Computed values

At the MACE-MPA-0+D3(BJ) (machine-learned potential) level, Zn₄MgO₅ (space group C2/m) (under biaxial strain of -1% in the (001) plane) shows a volume per atom of 9.7 Å³ per atom.

According to DFT-PBE, Co₂Hf (space group Fd-3m) (pressurized to 3 GPa) has a volume per atom of 13.2 Å³ per atom. Experimentally, Co2Hf (Fd-3m) at ambient pressure has a volume of 13.68 Å³/atom (diffraction).

According to DFT (r2SCAN), SnSi₂ (space group I-4m2) has a volume per atom of 24.6 Å³ per atom.

At the PBE+U level, Co₂KRbF₆ (space group P4/mmm) shows a volume per atom of 14.3 Å³ per atom.

According to DFT-PBE, KO₄Cl (space group F-43m) (pressurized to 4.5 GPa) has a volume per atom of 15.5 Å³ per atom. As measured, KO4Cl (F-43m) at ambient pressure has a volume of 17.37 Å³/atom (diffraction).

According to PBE+D3(BJ), Mo₃WSe₈ (space group P-6m2) (+0.5% strain applied along the [1-100] axis) has a volume per atom of 19.8 Å³ per atom.

At the DFT-PBEsol level, HgCdSnSe2S2 (space group C2) shows a volume per atom of 26.9 Å³ per atom.

According to rev-vdW-DF2, MoSnS₂Se₂ (space group P-6m2) (under biaxial strain of +3% in the (0001) plane) has a volume per atom of 22.3 Å³ per atom.

According to EAM (force field), FeNi (space group R-3m) has a volume per atom of 11.2 Å³ per atom. In experiments on FeNi (P4/mmm), the volume is 11.49 Å³/atom (diffraction).

At the PET-OMat-S (machine-learned potential) level, Ni₄ZrCaGe₄ (space group C2/m) (under biaxial strain of -0.5% in the (100) plane) shows a volume per atom of 15.6 Å³ per atom.

According to DFT-PBEsol, Bi₇Cs₃Se₁₂ (space group Cm) has a volume per atom of 32.5 Å³ per atom. In the lab, it shows a volume of 33.29 Å³/atom (293 K, diffraction).

According to DFT-PBE, Cr4CN3 (space group Pm-3m) (remark: not the ground state; doubtful) has a volume per atom of 8.9 Å³ per atom.

According to GFN1-xTB (tight binding), CaF2-type NiSi₂ has a volume per atom of 15.0 Å³ per atom. In experiments on NiSi2 (Fm-3m), the volume is 13.17 Å³/atom (diffraction).

At the SevenNet-l3i5 (machine-learned potential) level, InSc₃N₄ (space group C2/c) shows a volume per atom of 11.9 Å³ per atom.

At the DFT (LDA) level, MgGeN₂ (space group R3m) shows a volume per atom of 11.6 Å³ per atom.

According to MACE-MPA-0 (machine-learned potential), LaYSb₂Te₂ (space group P4mm) has a volume per atom of 30.2 Å³ per atom.